DFT results

MgHg₂Te₃ (space group P3m1), phosphorus replacing tellurium (P_Te) (site 3 of 6), 1 in 18 / r2SCAN+D3(BJ) / calculated widest gap near the Fermi level 0.215 eV / calculated gap between filled and empty levels 0.000 eV
BiInF₆ (space group R3̄), neutral vacant bismuth site (Va_Bi), 32-atom cell / SG4 (remark: doubtful: it relaxed to a cell whose proportions differ from the given one's by over 8%) / calculated widest gap near the Fermi level 3.198 eV / calculated gap between filled and empty levels 0.000 eV
calcium tungsten oxide (space group I4₁/a) / mTASK / calculated widest gap near the Fermi level 5.394 eV / calculated gap between filled and empty levels 5.394 eV
CdI2-type hafnium disulphide / optB88-vdW+U / calculated widest gap near the Fermi level 1.000 eV / calculated gap between filled and empty levels 1.000 eV [measured: band gap 2.0 eV (1T layered)]
Ca₂MgSe₃ (space group Immm) / HSE06 / calculated widest gap near the Fermi level 3.258 eV / calculated gap between filled and empty levels 3.258 eV
KAgSe (space group P4/nmm), neutral vacant silver site (Va_Ag), 24-atom cell / r²SCAN / calculated widest gap near the Fermi level 1.125 eV / calculated gap between filled and empty levels 0.000 eV
Mg₂CdZn₂O₅ (space group I4̄m2), yttrium replacing magnesium (Y_Mg), 1 in 10 / HSE06 / calculated widest gap near the Fermi level 2.453 eV / calculated gap between filled and empty levels 0.000 eV
YSc₂N₃ (space group Cmcm), sulfur replacing nitrogen (S_N) (next to 4 Sc and 1 Y), 1 in 18 / HSE06 / calculated widest gap near the Fermi level 1.541 eV / calculated gap between filled and empty levels 0.000 eV
Sr₂OsH₆ (space group Fm3̄m), neutral interstitial osmium (Osᵢ), 72-atom cell / HSE06 / calculated widest gap near the Fermi level 1.123 eV / calculated gap between filled and empty levels 0.314 eV / net spin moment of the cell 2 μB / largest spin moment on one atom 0.834 μB
Cu2ZnSnS4 (space group I-4), Bi substituting for Zn, 1 in 4 / HSE06 / calculated widest gap near the Fermi level 1.159 eV / calculated gap between filled and empty levels 0.000 eV
MgCd₂HgTe₄ (space group Pm), copper replacing magnesium (Cu_Mg), 1 in 4 / r2SCAN+D3(BJ) / calculated widest gap near the Fermi level 0.816 eV / calculated gap between filled and empty levels 0.000 eV
thortveitite-type In2Ge2O7 (space group C2/m), Co substituting for Ge, 1 in 8 / HSE06 / calculated widest gap near the Fermi level 3.086 eV / calculated gap between filled and empty levels 3.086 eV / net spin moment of the cell 5 μB / largest spin moment on one atom 3.222 μB [measured: undoped In2Ge2O7 (C2/m): band gap 4.43 eV]
Cu3AsS4 (space group Pmn21), Au substituting for As, 1 in 4 / HSE06 / calculated widest gap near the Fermi level 0.208 eV / calculated gap between filled and empty levels 0.000 eV [measured: undoped Cu3AsS4 (Pmn21): band gap 1.36 eV]
lithium orthoantimonate (space group P2/c), sulfur replacing oxygen (S_O) (6-fold site), 12.5% S / HSE06 / calculated widest gap near the Fermi level 3.627 eV / calculated gap between filled and empty levels 3.627 eV
Ba₂LaRuO₆ (space group P1̄), chlorine replacing oxygen (Cl_O) (site 1 of 3), 1 in 24 / HSE06 (remark: not the ground state; doubtful) / calculated widest gap near the Fermi level 1.035 eV
TaCl₃Br (space group Immm), neutral vacant chlorine site (Va_Cl) (1-fold site), 30-atom cell / PBE0 (remark: doubtful) / calculated widest gap near the Fermi level 1.594 eV